| crystal | symmetry | system | functional | remark | result | measured |
|---|---|---|---|---|---|---|
| BaSbO₃ | No. 148 | -1.5% equibiaxial strain in (112̄0) | HISS+SOC | without LO-TO splitting | highest-frequency Γ mode without LO–TO splitting 708 cm-1 | unstrained BaSbO3 (breathing-distorted cubic perovskite, Fm-3m): highest zone-centre phonon 672 cm⁻¹ (powder, Raman scattering) |
| Ir-Au-In compound IrAuIn₂ | No. 225 | - | M06-SX | - | calculated bandgap energy 0.00 eV | - |
| Cr-Au compound CrAu₅ | No. 65 | - | DFT-PBEsol | - | net spin moment 0.00 μB per atom | - |
| ordered GaP₀.₅As₀.₂₅Sb₀.₂₅ | No. 156 | - | DFT-PBEsol | - | lowest optical-branch frequency at the BZ center (negative for an imaginary mode) 40.00 cm-1; lattice thermal conductivity (κ_xx + κ_yy + κ_zz)/3 at 300 K 19.93 W/m-K; phonon thermal conductivity κ_ph in the plane normal to c at 300 K 23.17 W/m-K; mean phonon thermal conductivity κ_ph at 300 K, excluding phonon-isotope scattering 20.38 W/m-K | - |
| MgNb2Ni3 | P4/mmm | -1.6% biaxial strain in the (001) plane | DFT (LDA) | - | density of states within about 0.2 eV of the Fermi energy 0.659 states/eV per atom | - |
| Ba₃GeN | No. 221 | - | optB88-vdW | - | cell volume per atom 33.0 Å³/atom | - |
| BaCuTe₂ (barium copper telluride) | No. 119 | - | DFT-PBEsol | - | single-crystal elastic constant C13 36.99 GPa; single-crystal elastic constant C33 63.48 GPa; single-crystal elastic constant C44 21.72 GPa; unscreened plasma energy averaged over polarisation directions 3.177 eV; free-carrier plasma energy in the ab plane 2.541 eV; intraband plasma frequency ω_p (E ∥ c) 4.168 eV | - |
| Ag2HgSnS2Se2 | Fmm2 | - | PET-OMat-S (machine-learned potential) | without LO-TO splitting | highest-frequency Γ mode without LO–TO splitting 288 cm-1 | - |
| ordered Mg₀.₂₅Zn₀.₇₅Se₀.₇₅Te₀.₂₅ | No. 160 | - | evGW0@r²SCAN | - | calculated bandgap energy 2.16 eV | - |
| Ca2InGaN2 | P4mm | at 6 GPa | DFT-PBEsol | - | calculated bandgap energy 0.00 eV | - |
| BaSrZnSeO₆ | No. 216 | - | MACE-MPA-0+D3(BJ) (machine-learned potential) | - | Debye temperature (elastic) 470.7 K | - |
| ordered In₀.₄Ga₀.₆As₀.₈Sb₀.₂ | No. 160 | -1% equibiaxial strain in (0001) | PET-OMAD-S (machine-learned potential) | without LO-TO splitting | highest-frequency Γ mode without LO–TO splitting 252 cm-1 | - |